Computed values

## RhSi in Pnma, #62
PBE results
crystal density: 7.817 g/cm³
nearest-neighbor distance averaged over all atoms: 2.428 Å
lattice parameter a: 5.583 Å
lattice constant b: 3.105 Å
lattice constant c: 6.420 Å
average distance from the Rh site to its 6 nearest neighbors: 2.469 Å
expt.: density = 8.071 g/cm³ (MnP type, X-ray density), a = 5.553 Å (powder, on the paper's own axes)

## P-AuBr, +1.2% equibiaxial strain in (001)
HSE06 results
theoretical energy band gap: 2.3 eV

## ordered GaTe0.5Se0.5, two-dimensional (2D) nanosheet
PBE results
min. optical phonon freq. at Γ (imag. as negative): 48.14 cm^-1

## Ca2Zn3O5 in Immm, at 8 GPa
PBE results
lattice parameter a: 3.099 Å
lattice constant b: 4.134 Å
lattice constant c: 18.09 Å
crystal density: 5.107 g/cm³
nearest-neighbor distance averaged over all atoms: 2.067 Å
shortest bond length from O to its first coordination sphere: 1.908 Å

## CdMgSSe in Pmm2
PBE results
CBM effective mass: 0.17 m0

## SnGeSi2O8 in Imm2, #44, under uniaxial strain of +1.5% in the [010] direction, other dimensions fixed
PET-MAD-S 1.6 (machine-learned potential) results
ΔE vs. the undeformed cell: 2.954 meV per atom
longitudinal stress in uniaxial tension (+) or compression (−): 6.653 GPa

## Zr2HfCN2 in I4/mmm, #139, constrained to the Ti2HfCN2 lattice
SCAN results
density of states within about 0.2 eV of the Fermi energy: 0.220 states/eV per atom

## Sr2HfTiO6 in P4/mmm, #123, P = 2.5 GPa
RPBE results
remark: doubtful
hole effective mass m_h* harmonically averaged over directions: 1.255 m0

## Ru, +0.5% equibiaxial strain in (0001)
optB88-vdW results
remark: without LO-TO splitting
ω_max(Γ): 253 cm^-1

## K3Au3Sb2 in R-3m, #166
GLLB-SC results
theoretical energy band gap: 2.2 eV

## Ba2PbTiO6 in P4mm
PBE results
average volume per atom: 15 Å³/atom

## tetragonal perovskite PbTiO3, [100] axis strained uniaxially by -1.5%
PBE results
average volume per atom: 14 Å³/atom
expt.: unstrained PbTiO3 (P4mm): volume = 12.68 Å³/atom (298 K, diffraction)